Simulation summary

L10 PdZn; r2SCAN; mean atomic volume 14.0 Å3/atom [experiment: volume 14.06 Å³/atom (diffraction)]
HgNiO2 (R-3m); LAK; density of states within about 0.2 eV of the Fermi energy 0.543 states/eV per atom; ⟨v_F⟩ 2.981 10⁵ m/s
zinc blende MgO; r2SCAN; E − E_WZ 36.68 meV atom⁻¹
IrPt2NiSi4 (Pm), -1.5% biaxial strain in the (100) plane; PET-OMat-S (machine-learned potential); strain energy E_s 6.130 meV atom⁻¹; mean in-plane stress σ_∥ (positive = tensile) -4.706 GPa
TaSi5Ge6 (P-4m2, #115), at p = 2 GPa; PBEsol; density of states within about 0.4 eV of the Fermi energy 0.323 states/eV per atom
chalcopyrite ZnSnSb2, [001] axis strained uniaxially by -0.8%; PBEsol; average strain perpendicular to the loading direction 0.295 %
ordered W0.75Mo0.25Se1.5Te0.5 (Pmm2, #25); LDA; calculated energy gap 0.63 eV
BiCuSeO (P4/nmm, #129), at p = 5 GPa; PET-OMat-S (machine-learned potential); minimum optical phonon frequency ω_min at the Γ point (imaginary modes negative) 60.68 cm^-1
TaVS5 (Pm, #6), at p = 6 GPa; PBEsol; maximum distance from S to its first-shell neighbors 2.373 Å; (V − V_0)/V_0 -12.24 %
PbHfN2 (P4/nmm), on the lattice of PbTiN2; PBEsol; directionally averaged hole effective mass (harmonic mean) 0.222 m_e
BiScO3 (R3c, #161), at p = 5 GPa; CHGNet 0.3.0 (machine-learned potential); C44 34.85 GPa; polycrystalline Poisson's ratio ν (Hill average) 0.386; polycrystalline longitudinal elastic wave velocity v_l 4.664 km/s; transverse wave speed c_T in a polycrystalline solid 2.008 km/s; Debye temperature from elastic constants 285.2 K
Sc5AlN6 (P31m, #157); SevenNet-l3i5 (machine-learned potential); G_H 57.58 GPa; Young's modulus E in the Hill approximation 152.1 GPa; C11 197.8 GPa; C12 145.3 GPa; C13 97.07 GPa; C33 204.1 GPa